Computed values

With PET-OMat-S (machine-learned potential), we obtain for B2 CoGa (space group Pm-3m) an E_form of -0.27 eV atom⁻¹. Measurements on it find a formation enthalpy of -71 kJ/mol (B2). Calculations on fcc Co with PBE+rVV10L yield a volume per atom of 10.8 Å3/atom. As measured, Co (Fm-3m) has a volume of 11.13 Å³/atom (291 K, diffraction). With rigid-ion Morse (force field), we obtain for 2H-ScCuO2 (space group P6_3/mmc) ((0001) in-plane biaxial strain of -0.8%) a volume per atom of 12.6 Å3/atom. When unstrained ScCuO2 (P63/mmc) is measured, the volume is 12.74 Å³/atom (290 K, diffraction). Calculations on monoclinic Mo2 Nb2 W1 (space group C2/m) (uniaxially strained by +2.4% along [010]) with PET-MAD-S 1.6 (machine-learned potential) yield a total energy per atom referenced to zero strain of 5.476 meV atom⁻¹ and a uniaxial stress σ (positive in tension) of 4.447 GPa.